First-principles data

YScSi2O7 [C2/c], C2 order with 33% unlike pairs by MACE-MPA-0 (machine-learned potential) => Voigt–Reuss–Hill shear modulus 61.05 GPa, Hill-averaged Young's modulus 160.7 GPa, highest Γ-point phonon frequency of the simulation cell 1059 1/cm, energy difference ΔE with respect to the C2 arrangement having 100% dissimilar-atom pairs 19.67 meV atom⁻¹, Poisson's ratio (Hill) 0.316, polycrystalline longitudinal elastic wave velocity vl 7.944 km/s
ordered Hf0.5Ti0.5VSi2 [Pmm2], 10 GPa by PBEsol => volume 13 A^3/atom
Pb4FeTaO8 [Cmmm] by r2SCAN (remark: doubtful) => me* 0.85 m₀
Li7 O6 Ta1 [R3], +0.75% uniaxial deformation along [1-100] by PBE (remark: doubtful) => me* 2.48 m₀
Ta1 Ti1 [Cmmm], -1.2% uniaxial deformation along [100] by PBE => longest Ta–X distance (X = first-shell neighbor) 2.841 angstrom, average strain perpendicular to the loading direction 0.515 %
MgLu2Ga [Fm-3m], on the lattice of MgLu2Al by r2SCAN+rVV10 => stiffness matrix element C44 63.42 GPa, Poisson's ratio (Hill) 0.254
Hf1 O6 Pb2 Ru1 [P4/mmm] by r2SCAN (remark: doubtful) => net magnetic moment μ 0.2 μB/atom
Cr1 Mg4 Zn9 [C2/m] by PBE => a-axis lattice constant 11.28 angstrom, b-axis length 8.084 angstrom, unit cell dimension c 5.281 angstrom, conventional unit-cell parameter β 93.80 deg
PbTeO3 [P21/m] by PBEsol => harmonic average of the effective mass of holes over crystal directions 1.179 m₀
ordered Al0.5In0.5N [P-6m2] by PBE+D3(BJ) (remark: doubtful: the gap is so narrow that the bands may be crossed or inverted) => calculated smallest direct gap 0.051 eV; vs lab value: Al0.5In0.5N (alloy, wurtzite, P63mc): optical gap 2.56 eV (film, sputtered on sapphire, degenerate n-type 10^20-10^21 cm-3, Burstein-Moss shifted)
GaAl7N8 [Cm], at 2.5 GPa by PBEsol => harmonic average of the effective mass of holes over crystal directions 0.682 m₀
Ag4 As1 Sb1 Sr1 [R3m], [0001] axis strained by -2.4%, remaining dimensions unchanged by PBE+D4 => calculated band gap Eg 0.0 eV
ordered Ga0.4Al0.6P [I-4m2] by PBE => calculated smallest direct gap 1.654 eV
Sb2 Se2 Te1 [R3m] by rev-vdW-DF2 => volume 29 A^3/atom; vs lab value: volume 28.79 Å³/atom (diffraction)
CdF2 [P42/mnm] by GW (G0W0 from PBE) => calculated smallest direct gap 5.549 eV; vs lab value: CdF2 (Fm-3m): smallest direct gap 8.7 eV
vacancy-ordered double perovskite Rb2TeCl6 [Fm-3m] by PBE => volume 33 A^3/atom; vs lab value: volume 29.77 Å³/atom (diffraction)
Al2Au [I4/mcm] by LDA => density of states within about 0.4 eV of the Fermi energy 0.341 states/eV per atom
S4 Sn1 Ta1 [P2/m], lattice parameters set to TaPtS4 values by r2SCAN+D3(BJ) => mean nearest-neighbor separation 2.451 angstrom, mean bond length between the Sn site and its 6 nearest neighbours 2.537 angstrom
HfZr2CrF12 [R-3m], +2.4% biaxial strain in the (0001) plane by PBEsol => volume 18 A^3/atom
Al [Fm-3m] by PW91 => density of states within about 0.2 eV of the Fermi energy 0.410 states/eV per atom, Voigt–Reuss–Hill shear modulus 28.54 GPa, Hill-averaged Young's modulus 75.97 GPa, stiffness matrix element C11 108.6 GPa, stiffness matrix element C12 58.04 GPa, stiffness matrix element C44 30.94 GPa; vs lab value: shear modulus 25 GPa (fcc, 298 K), Young's modulus 70 GPa (fcc), C11 108 GPa (fcc, single crystal, 298 K), C12 62.6 GPa (single crystal, 293 K, ultrasonic), C44 28.2 GPa (300 K)
Al1 N1 [P63/mmc] by HSE06@PBE => calculated smallest direct gap 3.831 eV; vs lab value: Al1 N1 (F-43m): smallest direct gap 5.93 eV (film, spectroscopic ellipsometry)
ordered Sc0.5Ga0.5N [R-3m] by LDA => volume 10 A^3/atom
Cd3ZnSe4 [P-43m] by PBEsol => wavenumber of the lowest-lying optical phonon at the Brillouin zone centre (negative if imaginary) 41.15 1/cm
Cu2 Pb1 Se4 Sr1 [Ama2] by PET-OMAD-S (machine-learned potential) => bulk modulus B0 39 GPa